Calculated properties

HSE12s gives the (001) surface plane of Y<sub>2</sub>FeC<sub>2</sub> in #12 (film 22.5 angstroms in thickness) a calculated E<sub>g</sub> of 0.00 eV. HSE06 gives the (100) surface plane of FrK<sub>2</sub>CrO<sub>4</sub> in #121 (film 12.7 angstroms in thickness) a calculated E<sub>g</sub> of 2.06 eV. HISS predicts that the (10-11) surface plane of CaMg<sub>3</sub> in #194 (film 11.8 angstroms in thickness) has a calculated E<sub>g</sub> of 0.00 eV. LDA predicts that the (110) surface plane of In<sub>3</sub>P<sub>2</sub>Sb in #36 (film 12.7 angstroms in thickness) has a calculated E<sub>g</sub> of 0.82 eV. LDA predicts that Rb<sub>2</sub>MoO<sub>2</sub>S<sub>2</sub> in #15 has a calculated E<sub>g</sub> of 2.27 eV. HSE06 gives the (110) surface of Ti4CuGa5 in P4/m (13.1 Å film) a calculated E<sub>g</sub> of 0.00 eV. HSE06 gives PtSTe in P21/m a calculated E<sub>g</sub> of 0.00 eV. HSE06 gives the (11-20) surface plane of Y<sub>2</sub>AuCuSi<sub>2</sub> in #187 (film 6.3 angstroms in thickness) a calculated E<sub>g</sub> of 0.00 eV. HSE06 gives Y<sub>3</sub>GeC in #63 a calculated E<sub>g</sub> of 0.00 eV. HISS gives a slab cut parallel to the (100) plane of Pt<sub>3</sub>Ni (thickness of about 8 Å, with substitution of the outermost Ni by Co) a calculated E<sub>g</sub> of 0.00 eV. rVV10 gives a two-dimensional structure of Sb<sub>4</sub>STe<sub>5</sub> in #12 (1 layer thick) a calculated E<sub>g</sub> of 0.55 eV. r²SCAN+rVV10 predicts that the (001) surface plane of scheelite-type SrCrO<sub>4</sub> (film 12.3 angstroms in thickness) has a calculated E<sub>g</sub> of 2.69 eV. In the lab, SrCrO4 (P21/c) shows an optical gap of 2.45 eV (taken as an indirect gap, at an unstated temperature, by optical absorption, on a single crystal).